Calculated properties

Task: estimate the r2SCAN result for a (20-1)-oriented Al5As2Ga2In3Sb8 surface in P1.
Answer: specific surface energy 0.58 J/m2

Q: What does r2SCAN give for AlB2-type TiB2 in P6/mmm?
A: The atomic volume is 8.5 Å³ per atom.
As measured, it has a volume of 8.59 Å³/atom (diffraction).

Q: What does r2SCAN give for the (001) surface of Mg2Cu6Si3 in Ibam?
A: The specific surface energy is 0.69 J/m2.

Q: What does r2SCAN give for KLa2Mn2O7 in I4/mmm?
A: The formation energy per atom is -2.77 eV per atom.

Q: What does G0W0@r2SCAN give for cadmium germanium diarsenide in Pna21 (start: r²SCAN, carriers: holes)?
A: The single-shot GW effective mass of holes in the lightest direction is 0.12 mₑ, the maximum directional hole effective mass (G₀W₀) is 0.86 mₑ, the assured DOS mass md* for holes from G₀W₀ is 0.31 mₑ, the Nv*K* (holes, G_0W_0) is 1.2 and the assured Fermi surface complexity factor for holes from G0W0 is 1.2.

Q: What does HSE06 give for cuprous sulfide in Cmcm?
A: The computed smallest valence-to-conduction band separation at the same k-point is 1.72 eV, the mass density is 5.13 g/cm3 and the energy above the lowest-energy combination of other phases is -50 meV per atom.
When Cu2S (orthorhombic) is measured, the density is 5.6 g/cm³ (298 K). When Cu2S (γ (chalcocite), P21/c) is measured, the smallest direct gap is 1.83 eV (film, 300 K, transmission and reflection).

Q: What does HSE06 give for Ge2Mg5N6 in Pmma (temperature: 300)?
A: The BTE-predicted c-direction phonon thermal conductivity κph at 300 K in HSE06 is 7.23 W/m·K.

Task: estimate the PBEsol result for a (113)-oriented ReW surface in P4/nmm.
Answer: work function 4.54 eV

Q: What does the Boltzmann equation for a metal (on r2SCAN's electron-phonon coupling, with PBEsol's spin-orbit correction) give for hafnium silicon selenide in P4/nmm (spin-orbit: if heavy)?
A: The resistivity due to phonon scattering at 300 K, calculated with the r2SCAN functional and any correction for spin-orbit interaction is 17.85 micro-ohm cm, the phonon-limited resistivity at 300 K along the most conductive direction (r2SCAN, with any spin-orbit correction) is 12.57 micro-ohm cm, the ρ_max/ρ_min over directions (r2SCAN, SOC-corrected where applicable) is 8.93, the electron mean free path λ at 300 K (r2SCAN, with any SOC correction) is 21.4 nm, the Drude relaxation time at 300 K (r2SCAN, with any spin-orbit correction) is 30.5 fs and the r2SCAN resistivity of a square wire of width 8 nm at 300 K, including any spin-orbit correction is 46.8 micro-ohm cm.

Q: What does r2SCAN+rVV10 give for CdI6Zn2 in Pc?
A: The shear modulus is 5 GPa and the elastic modulus (E) is 12 GPa.

Task: estimate the r2SCAN+rVV10 result for As2Te3 in Pnn2.
Answer: shear modulus 13 GPa and elastic modulus (E) 32 GPa

Q: What does Meep, on r2SCAN with the gap of HSE06 give for CdRb2Se4Zn2 in Ibam?
A: The wire-grid PER at 193 nm is 30.4 dB and the optical transmission through the wire-grid polarizer (WGP) at 193 nm is 27 %.